Formula	Space group	System	Method	Remark	Result	measured
MgAgS2O6	C2/m	-	rMS-RPBEl	-	average DOS within approximately ±0.4 eV of the Fermi level 0.264 states/eV per atom	-
Cd₃Be₃S₂Se₄	P3m1	-	AM05	-	volume per atom 21.4 Å3/atom	-
MgCd3O4	P-43m	+1.5% uniaxial strain along [110], other dimensions held	HSE06 hybrid DFT	-	calculated band gap 1.79 eV	-
LuVO4	P2/c	-	DD-r2SCANH	-	calculated band gap 3.67 eV	LuVO4 (I41/amd): band gap 3.8 eV (single crystal)
Lu₆In₂O	Fm3̄m	fixed Y₆In₂O cell	HSE06 hybrid DFT	-	average DOS within approximately ±0.2 eV of the Fermi level 0.716 states/eV per atom	-
ScZr₄	I4/m	-	HSEsol	-	average DOS within approximately ±0.2 eV of the Fermi level 1.159 states/eV per atom	-
wurtzite ZnTe	-	-	r2SCAN meta-GGA	-	volume per atom 28.6 Å3/atom	volume 27.59 Å³/atom (diffraction)
Ga2AlBN4	P-42m	-	r2SCAN meta-GGA	-	volume per atom 9.6 Å3/atom	-
AlB₂N₃	I4̄m2	at 6 GPa	r2SCAN meta-GGA	-	minimum optical phonon frequency ω_min at the Γ point (imaginary modes negative) 345.4 cm^-1; orientation-averaged phonon thermal conductivity at 300 K 211.0 W m⁻¹ K⁻¹; lattice thermal conductivity perpendicular to the c axis at 300 K 243.3 W m⁻¹ K⁻¹; average κL at 300 K (isotopically pure) 227.5 W m⁻¹ K⁻¹	-
K₅H₄Br	Immm	-	DFT-LDA	-	electron effective mass 0.59 m_0	-
BSi₂As	I4̄2d	-	HSE06 hybrid DFT	doubtful: it includes the strain energy of another functional's geometry	E_form -0.09 eV/atom	-
BiSbAlS₄Br	Cm	-2.4% (001) biaxial strain, out-of-plane dimension fixed	DFT-LDA	-	E(ε) − E(0) 11.41 meV atom⁻¹; direction-averaged in-plane stress σip (positive for tension) -3.526 GPa	-
Pt₂CuLi	Pmmm	-	WC	-	volume per atom 13.4 Å3/atom	-
ScTiAu₂	P4/mmm	-	PET-OMat-S (machine-learned potential)	-	bulk elastic modulus 118 GPa	-
powellite (CaMoO₄)	-	+2% (001) biaxial strain, out-of-plane dimension fixed	MGGAC	-	calculated band gap 4.00 eV	unstrained CaMoO4 (tetragonal scheelite, I41/a): band gap 4.5 eV (single crystal, optical absorption)
SnO₂	Pnma	-	OFR2	-	calculated band gap 1.22 eV	SnO2 (phase not stated): band gap 3.6 eV (macroscopic bulk)
Ni₂Ta₄S₇O₅	Amm2	-	r2SCAN meta-GGA	-	theoretical density 5.682 g/cm^3; nearest-neighbor distance averaged over all atoms 2.011 angstrom; cell parameter a 9.886 angstrom; cell parameter along the b axis 7.897 angstrom; c 8.577 angstrom; average distance from O to its 3 nearest neighbors 2.163 angstrom	-
MoWGe₄	Cmmm	at 6 GPa	HSE06 hybrid DFT	-	calculated band gap 0.00 eV	-
LaCo5Al2	I4/mmm	-	PET-OMat-S (machine-learned potential)	-	bulk elastic modulus 113 GPa	-
Zr₂AuAg	Pmm2	-	DFT (PBEsol)	-	average DOS within approximately ±0.2 eV of the Fermi level 1.017 states/eV per atom; ⟨vF⟩ 3.408 10⁵ m/s; shear modulus (VRH average) 34.50 GPa; E_VRH 95.04 GPa; directionally averaged bare plasma frequency 4.827 eV; ρ0λ averaged over transport directions 9.438 10⁻¹⁶ Ω m²	-
KTe	Pbam	-2.4% (001) biaxial strain, out-of-plane dimension fixed	DFT (PBEsol)	without LO-TO splitting	highest-frequency Γ mode without LO–TO splitting 150 cm^-1	-
ZnPt₂In	Pmm2	fixed MgPt₂In cell	HSE06 hybrid DFT	-	calculated band gap 0.00 eV	-
Zr3Co6Al2In	Immm	-	DFT (PBEsol)	-	magnetic moment per atom 0.25 μ_B/atom	-
Mg₃NbN₃	Cmcm	-	r2SCAN meta-GGA	-	volume per atom 13.1 Å3/atom	-
wurtzite AlSb	P63mc	-	AM05	-	volume per atom 29.7 Å3/atom	AlSb (F-43m): volume 28.86 Å³/atom (diffraction)
ZnInAsSe	R3m	-	TASK	-	electron effective mass 0.10 m_0	-
TiRhP	F4̄3m	-	DFT (PBEsol)	-	minimum optical phonon frequency ω_min at the Γ point (imaginary modes negative) 281.3 cm^-1; ⟨ε∞⟩ 17.51; orientation-averaged phonon thermal conductivity at 300 K 34.81 W m⁻¹ K⁻¹; average κL at 300 K (isotopically pure) 35.56 W m⁻¹ K⁻¹; long-wavelength index of refraction (isotropic average) 4.185; extraordinary minus ordinary refractive index 0.000	-
Zr₂Se	P6₃/mmc	+1% (112̄0) biaxial strain	DFT (PBEsol)	-	minimum optical phonon frequency ω_min at the Γ point (imaginary modes negative) 77.24 cm^-1	-
In6PAs3Sb2	P-4m2	-	PET-OMat-S (machine-learned potential)	-	shear modulus (VRH average) 22.43 GPa; E_VRH 57.57 GPa; elastic tensor component C11 79.66 GPa; elastic tensor component C12 18.55 GPa; elastic tensor component C13 34.57 GPa; elastic tensor component C33 63.49 GPa	-
Li2ZnGeS2Se2	C2	-	MS-PBEl	-	electron effective mass 0.26 m_0	-
TaAl	P4/nmm	-	PET-MAD-S 1.6 (machine-learned potential)	-	volume per atom 17.2 Å3/atom	-
Pb₄SSeTe₂	R3m	-	DFT (PBEsol)	-	volume per atom 32.6 Å3/atom	-